Calculations on Nb2CN in Imm2, No. 44 with rev-vdW-DF2 (remark: doubtful: it includes the strain energy of another functional's geometry) yield a formation energy referenced to the P-6m2 phases of NbN and NbC of -38.18 meV/atom.
Calculations on TiIr in Cmmm, No. 65 with AM05 yield an atomic volume of 14.5 Å³/atom. As measured, TiIr (P4/mmm) has a volume of 15.21 Å³/atom (diffraction).
Calculations on KNa5H4F2 in Cm, No. 8 with DFT (r2SCAN) yield a static dielectric constant κ of 8.1.
With DFT (PBEsol), we obtain for NbC in Pm-3m, No. 221 a calculated energy gap of 0.00 eV. Measurements on NbC (phase not stated) find a band gap of 0 eV (a metal, no gap).
Calculations on Li2Sn2BrCl5 in P1 with DFT (LDA) yield an atomic volume of 22.9 Å³/atom.
Calculations on NaAlHfO4 in I-4, No. 82 with PBEsol+SOC yield a calculated energy gap of 4.03 eV.
Calculations on K2TaSBr5 in I4mm with rev-vdW-DF2 yield a calculated energy gap of 1.50 eV.
With hybrid DFT (HSE06), we obtain for ordered Mg0.5Zn0.5Sr in Fm-3m, No. 225 a calculated energy gap of 0.00 eV.
With DFT (LDA), we obtain for ordered Hf0.5Zr0.5B in P4/mmm, No. 123 (in the unit cell of HfZrC2) a calculated energy gap of 0.00 eV.
With DFT (PBEsol), we obtain for Ca2SiSe2S2 in Cc, No. 9 a longitudinal wave velocity of the polycrystalline aggregate of 4.452 km s⁻¹, a vt (polycrystal) of 2.469 km s⁻¹ and a Debye temperature from elastic constants of 285.3 K.
Calculations on Fe3Mo3Ge2 in R32, No. 155 with DFT (PBEsol) yield a longitudinal wave velocity of the polycrystalline aggregate of 5.554 km s⁻¹, a vt (polycrystal) of 2.681 km s⁻¹ and a Debye temperature from elastic constants of 380.8 K.
Calculations on Al2Se5 in I4/m, No. 87 with rMGGAC yield a CBM effective mass of 0.73 m_0.
With DD-r²SCANH, we obtain for BaSr3Mg2As4 in Cm, No. 8 (uniaxial strain ε = +0.75% along [001]) a calculated energy gap of 2.03 eV.
With hybrid DFT (HSE06), we obtain for LiCdSb in P6_3mc, No. 186 a calculated energy gap of 0.67 eV.
Calculations on FeRh3Al2 in P4/mmm, No. 123 (uniaxial strain ε = -1.5% along [100]) with SevenNet-l3i5 (machine-learned potential) yield a frequency of the lowest Γ-point optical mode (negative values denote imaginary frequencies) of 87.75 cm⁻¹.
With r²SCAN+D3(BJ)-ATM, we obtain for N2S3O2 in C2/c (at 2 GPa) an atomic volume of 15.2 Å³/atom.
Calculations on PdPbF6 in R-3 (+1% biaxial strain in the (0001) plane) with evGW0@r²SCAN yield a calculated energy gap of 5.05 eV.
Calculations on In2GaAl2P5 in I-4m2 with PET-MAD-S 1.6 (machine-learned potential) yield a frequency of the lowest Γ-point optical mode (negative values denote imaginary frequencies) of 59.77 cm⁻¹, an average κL at 300 K of 29.67 W/m-K, an in-plane (⊥ c) lattice thermal conductivity at 300 K of 36.12 W/m-K and a direction-averaged lattice contribution to the thermal conductivity at 300 K with every element isotopically pure of 29.96 W/m-K.
With DFT (r2SCAN), we obtain for Cs2SrPb2Se4 in C2/m, No. 12 ((001)-plane biaxial strain: -1%) an atomic volume of 36.6 Å³/atom.
Calculations on Ta5V in P4/mmm, No. 123 (uniaxially strained by +3% along [110], zero transverse strain) with PET-OMat-S (machine-learned potential) yield a frequency of the lowest Γ-point optical mode (negative values denote imaginary frequencies) of 43.58 cm⁻¹.
Calculations on Zn2Sn2AsBiSb2 in C2, No. 5 with DFT (r2SCAN) yield a unit-cell edge length a of 13.97 Å, a cell length b of 6.245 Å, a cell parameter along the c axis of 6.265 Å, a ρ_calc of 6.079 g cm⁻³, an average nearest-neighbor distance of 2.592 Å and a ∠(a, c) of the conventional cell of 116.5 °.
With hybrid DFT (HSE06), we obtain for TiAl in Fd-3m, No. 227 a magnetization M of 0.94 Bohr magnetons per atom.
Calculations on NaKAuP in Ama2, No. 40 with DD-r²SCANH+SOC yield a calculated energy gap of 1.51 eV.
With DFT (r2SCAN), we obtain for BaPt2Ni in R-3m (on the lattice of BaIr2Ni) an e-ph resistivity at 300 K (I ∥ ab) of 11.30 uOhm cm, a phonon-limited resistivity along the c axis at 300 K of 156.2 uOhm cm, a total EPC strength λ of 0.376 and a 300 K electron mean free path of 7.279 nm.